Simulation summary

When intermetallic PdNi5 (space group No. 189) is calculated with PBEsol, the B0 is 220 GPa.

We ran PBEsol on BaSrW2O8 (barium strontium tungsten oxide) (space group No. 82) and found that its B0 is 66 GPa.

We ran PBEsol on CsRbH2Br4 (space group No. 97) and found that its B0 is 12 GPa.

We ran PBEsol on YScSb2 (space group Pmmn) and found that its B0 is 69 GPa.

We ran PBEsol on intermetallic Ir3CuZn4 (space group No. 139) and found that its B0 is 208 GPa.

When L12 VPd3 is calculated with MEAM (force field), the B0 is 221 GPa. As measured, VPd3 (I4/mmm) has a bulk modulus of 180.3 GPa (ultrasonic sound velocities at 10 MHz).

When intermetallic Nb2CrFe2Ru (space group No. 12) is calculated with PET-OMat-S (machine-learned potential), the B0 is 169 GPa.

When ordered Sn0.5Si0.5O2 (space group No. 186) is calculated with rigid-ion Morse (force field), the B0 is 98 GPa.

When Ga3BN2P2 (space group No. 156) is calculated with PET-OMat-S (machine-learned potential), the B0 is 119 GPa.

We ran PET-OMAD-S (machine-learned potential) on Ag6SiGeTe8 (space group Pm) and found that its B0 is 46 GPa.

We ran PBEsol on V3PO7 (space group No. 160) and found that its B0 is 161 GPa.

We ran PET-MAD-S 1.6 (machine-learned potential) on MgCuAgI4 (magnesium copper silver iodide) (space group No. 82) and found that its B0 is 17 GPa.

We ran PBEsol on intermetallic Y4ScCu5 (space group No. 123) and found that its B0 is 82 GPa.

When intermetallic W2Mo8AlNi (space group No. 2) is calculated with SevenNet-l3i5 (machine-learned potential), the B0 is 232 GPa.

When intermetallic LaPtAuAl2 (space group No. 129) is calculated with PBEsol, the B0 is 116 GPa.

We ran PET-OMAD-S+D3(BJ) (machine-learned potential) on MgZn2V2O8 (magnesium zinc vanadium oxide) (space group No. 12) and found that its B0 is 133 GPa.

We ran MACE-MPA-0 (machine-learned potential) on Ni6Ga2N (space group Fm-3m) and found that its B0 is 166 GPa.

We ran MACE-MPA-0 (machine-learned potential) on Ta3WN4 (space group C2) and found that its B0 is 315 GPa.

We ran PET-OMat-S+D3(BJ) (machine-learned potential) on BeSe (beryllium selenide) (space group No. 164) and found that its B0 is 39 GPa. As measured, BeSe (zincblende, F-43m) has a bulk modulus of 92 GPa.

We ran PBEsol on intermetallic LiTaCoAl (space group No. 216) and found that its B0 is 164 GPa.

When HgZn3SSe3 (space group No. 8) is calculated with Stillinger-Weber (force field), the B0 is 69 GPa.

We ran PBEsol on Sr2Zr3O8 (space group C2/m) and found that its B0 is 114 GPa.

When chalcopyrite MgSiAs2 (space group I-42d) is calculated with PBEsol, the B0 is 63 GPa.

When Ta2RuN3 (space group P-62m) is calculated with PBEsol, the B0 is 335 GPa.